Computed values

formula & symmetry & system & functional & remark & result & measured \\
\hline
orthorhombic SrCaPI & Pmm2, #25 & - & GGA-PBEsol & doubtful & static relative permittivity 9.6 & - \\
LaTe$_{3}$ & - & freestanding sheet & PET-OMat-S (machine-learned potential) & doubtful: it relaxed to a cell whose proportions differ from the given one's by over 8%; without LO-TO splitting & top zone-centre optical mode 150 cm-1 & - \\
anatase TiO2 & I41/amd & -2% biaxial strain in the (001) plane & Buckingham (force field) & - & atomic volume 11.1 Å3/atom & unstrained TiO2 (I41/amd): volume 11.36 Å³/atom (diffraction) \\
orthorhombic Y$_{3}$Sc$_{3}$FeSb$_{2}$ & Amm2, #38 & - & BLYP & doubtful: it includes the strain energy of another functional's geometry & ΔE$_{f}$ -0.57 eV atom⁻¹ & - \\
NaAsSeTe & P3m1 & - & GGA-PBE & - & m$_{e}$* 0.30 m_e & - \\
trigonal AuInO$_{2}$ & P3m1, #156 & - & MACE-MPA-0 (machine-learned potential) & - & lowest zone-center optical phonon frequency (negative if imaginary) 37.32 cm-1 & - \\
hexagonal TaVN$_{2}$ & P-6m2, #187 & P = 12 GPa & PET-MAD-S 1.6 (machine-learned potential) & - & atomic volume 9.4 Å3/atom & - \\
rhombohedral Sc$_{2}$InGaO$_{6}$ & R-3, #148 & R-3 configuration, 0% heteroatomic pairs & DFT-LDA & - & ΔE$_{f}$ -2.91 eV atom⁻¹ & - \\
hexagonal BiF$_{3}$ & P6$_{3}$/mmc, #194 & - & SevenNet-0+D3(BJ) (machine-learned potential) & - & energy relative to the Pnma phase 33.10 meV per atom & - \\
ZrSnS4 & - & sheet & GGA-PBEsol & - & E$_{vac}$ − E$_{VBM}$ 6.43 eV & - \\
monoclinic HfVSe$_{4}$ & P2$_{1}$/c, #14 & - & GGA-PBEsol & - & volumetric mass density 7.079 g/cm³; average nearest-neighbour interatomic distance 2.490 Å; unit cell dimension a 6.680 Å; unit-cell edge length b 6.421 Å; unit-cell parameter c 6.598 Å; ∠(a, c) of the conventional cell 115.3 degrees & - \\
hcp Ru & P6$_{3}$/mmc, #194 & -2.4% biaxial strain in (10-10), no Poisson relaxation & RPBE & - & electronic density of states near the Fermi level (within about 0.2 eV) 0.764 states/eV per atom; Fermi velocity averaged over the Fermi surface 7.061 10⁵ m/s & - \\
cubic Cs$_{3}$Rb & Fm-3m, #225 & -2% (111) biaxial strain & GGA-PBEsol & - & atomic volume 98.5 Å3/atom & - \\
lonsdaleite (C) & - & - & PET-OMat-S (machine-learned potential) & - & bulk modulus K 426 GPa & C (diamond, Fd-3m): bulk modulus 460 GPa \\
Cd4S3Se & P3m1 & -1% biaxial strain in the (0001) plane & GLLB-SC & - & calculated E$_{gap}$ 1.69 eV & - \\
rhombohedral Al$_{5}$P$_{4}$As & R3m, #160 & - & r²SCAN & - & calculated E$_{gap}$ 1.61 eV & - \\